DFT results

At the GFN1-xTB (tight binding) level, SiGe7 (space group P-43m) shows a Hill-averaged shear modulus G$_{H}$ of 34.66 GPa, a Young's modulus (Voigt–Reuss–Hill average) of 89.10 GPa, an enthalpy of mixing ΔH$_{mix}$ with respect to pure Fd$\bar{3}$m silicon and Fd$\bar{3}$m germanium of -18.91 meV/atom, an isotropic Poisson ratio (VRH) of 0.285, an empirical-model Hv of 5.234 GPa and a polycrystalline P-wave velocity of 4.990 km/s.
At the Stillinger-Weber (force field) level, Hg$_{2}$Cd$_{2}$TeSe$_{3}$ (space group P3m1, No. 156) shows a Hill-averaged shear modulus G$_{H}$ of 22.28 GPa, a Young's modulus (Voigt–Reuss–Hill average) of 58.17 GPa, a c$_{11}$ of 81.28 GPa, a c$_{12}$ of 35.98 GPa, a c$_{13}$ of 32.29 GPa and a c$_{33}$ of 84.88 GPa.
At the rigid-ion Morse (force field) level, Co$_{2}$TiSnO$_{6}$ (cobalt titanium tin oxide) (space group R3, No. 146) shows a Hill-averaged shear modulus G$_{H}$ of 66.25 GPa, a Young's modulus (Voigt–Reuss–Hill average) of 172.9 GPa, a highest zone-center phonon frequency of the computed cell of 765.4 cm-1, a mixing enthalpy with respect to R$\bar{3}$ CoTiO$_{3}$ and R$\bar{3}$ CoSnO$_{3}$ of 1.436 meV/atom, an isotropic Poisson ratio (VRH) of 0.305 and a polycrystalline P-wave velocity of 6.425 km/s.
According to SevenNet-0 (machine-learned potential), Ni$_{2}$GeSi (space group P2$_{1}$/m, No. 11) has a Hill-averaged shear modulus G$_{H}$ of 34.59 GPa and a Young's modulus (Voigt–Reuss–Hill average) of 96.19 GPa.
According to MACE-MPA-0+D3(BJ) (machine-learned potential), Al$_{3}$In$_{3}$Sb$_{4}$As$_{2}$ (space group Cm, No. 8) has a Hill-averaged shear modulus G$_{H}$ of 21.38 GPa, a Young's modulus (Voigt–Reuss–Hill average) of 56.64 GPa, a highest zone-center phonon frequency of the computed cell of 321.3 cm-1, an isotropic Poisson ratio (VRH) of 0.324, an empirical-model Hv of 3.229 GPa and a polycrystalline P-wave velocity of 4.055 km/s.
At the PET-OMat-S (machine-learned potential) level, intermetallic PdAuSn$_{8}$ (space group C222, No. 21) shows a Hill-averaged shear modulus G$_{H}$ of 15.60 GPa and a Young's modulus (Voigt–Reuss–Hill average) of 42.39 GPa.
According to PET-OMat-S (machine-learned potential), ZrTiSi$_{2}$ (zirconium titanium silicide) (space group Pmn2$_{1}$, No. 31) has a Hill-averaged shear modulus G$_{H}$ of 87.76 GPa and a Young's modulus (Voigt–Reuss–Hill average) of 217.8 GPa.
At the SevenNet-0 (machine-learned potential) level, intermetallic Nb$_{2}$Mn (space group P$\bar{3}$m1, No. 164) shows a Hill-averaged shear modulus G$_{H}$ of 27.40 GPa, a Young's modulus (Voigt–Reuss–Hill average) of 77.51 GPa, a c$_{11}$ of 173.6 GPa, a c$_{12}$ of 124.8 GPa, a c$_{13}$ of 137.7 GPa and a c$_{33}$ of 239.7 GPa.
According to MACE-MPA-0 (machine-learned potential), Sn$_{2}$SiGe$_{7}$C$_{10}$ (space group C2, No. 5) has a Hill-averaged shear modulus G$_{H}$ of 98.72 GPa, a Young's modulus (Voigt–Reuss–Hill average) of 250.3 GPa, a highest zone-center phonon frequency of the computed cell of 686.5 cm-1, a mixing enthalpy with respect to I$\bar{4}$m2 SnSi$_{4}$C$_{5}$ and I$\bar{4}$m2 SnGe$_{4}$C$_{5}$ of 5.889 meV/atom, an isotropic Poisson ratio (VRH) of 0.268 and an empirical-model Hv of 14.91 GPa.
According to PET-MAD-S 1.6+D3(BJ) (machine-learned potential), BiSbSeTe$_{2}$ (space group R3m, No. 160) has a Hill-averaged shear modulus G$_{H}$ of 19.41 GPa, a Young's modulus (Voigt–Reuss–Hill average) of 48.55 GPa, a c$_{11}$ of 68.27 GPa, a c$_{12}$ of 20.34 GPa, a c$_{13}$ of 19.83 GPa and a c$_{33}$ of 42.64 GPa.
According to SevenNet-l3i5 (machine-learned potential), intermetallic La$_{9}$Pd$_{5}$Pt (space group P1, No. 1) has a Hill-averaged shear modulus G$_{H}$ of 4.34 GPa, a Young's modulus (Voigt–Reuss–Hill average) of 12.62 GPa, a highest zone-center phonon frequency of the computed cell of 112.1 cm-1, a mixing enthalpy with respect to R$\bar{3}$ La$_{3}$Pt$_{2}$ and R$\bar{3}$ La$_{3}$Pd$_{2}$ of -1.425 meV/atom, an isotropic Poisson ratio (VRH) of 0.453 and a polycrystalline P-wave velocity of 2.558 km/s.
At the MACE-MPA-0 (machine-learned potential) level, HfTi$_{2}$CN$_{2}$ (space group P3m1, No. 156) shows a Hill-averaged shear modulus G$_{H}$ of 174.6 GPa, a Young's modulus (Voigt–Reuss–Hill average) of 432.1 GPa, a c$_{11}$ of 505.0 GPa, a c$_{12}$ of 158.2 GPa, a c$_{13}$ of 166.0 GPa and a c$_{33}$ of 480.8 GPa.
At the SevenNet-0 (machine-learned potential) level, Si$_{3}$Ge$_{2}$Sn (space group P3m1, No. 156) shows a Hill-averaged shear modulus G$_{H}$ of 23.91 GPa, a Young's modulus (Voigt–Reuss–Hill average) of 63.54 GPa, a c$_{11}$ of 94.66 GPa, a c$_{12}$ of 46.15 GPa, a c$_{13}$ of 43.89 GPa and a c$_{33}$ of 98.62 GPa.
At the MACE-MPA-0 (machine-learned potential) level, thortveitite-type Sc$_{2}$Si$_{2}$O$_{7}$ shows a Hill-averaged shear modulus G$_{H}$ of 71.46 GPa, a Young's modulus (Voigt–Reuss–Hill average) of 186.1 GPa, an isotropic Poisson ratio (VRH) of 0.302, a polycrystalline P-wave velocity of 8.764 km/s, a transverse acoustic velocity v$_{T}$ in polycrystalline form of 4.666 km/s and a Θ$_{D}$ (elastic) of 680.4 K. Measurements on it find a Young's modulus of 229 GPa (beta (type C), ceramic, 300 K, nanoindentation).
According to PET-OMat-S (machine-learned potential), TaWMo3P5 (space group P3m1) has a Hill-averaged shear modulus G$_{H}$ of 138.7 GPa, a Young's modulus (Voigt–Reuss–Hill average) of 341.4 GPa, a c$_{11}$ of 325.5 GPa, a c$_{12}$ of 111.6 GPa, a c$_{13}$ of 145.2 GPa and a c$_{33}$ of 502.2 GPa.
At the PET-MAD-S 1.6 (machine-learned potential) level, Bi$_{7}$As (bismuth arsenide) (space group R3m, No. 160) shows a Hill-averaged shear modulus G$_{H}$ of 13.39 GPa, a Young's modulus (Voigt–Reuss–Hill average) of 34.90 GPa, a highest zone-center phonon frequency of the computed cell of 153.8 cm-1, an isotropic Poisson ratio (VRH) of 0.303, a polycrystalline P-wave velocity of 2.285 km/s and a transverse acoustic velocity v$_{T}$ in polycrystalline form of 1.214 km/s.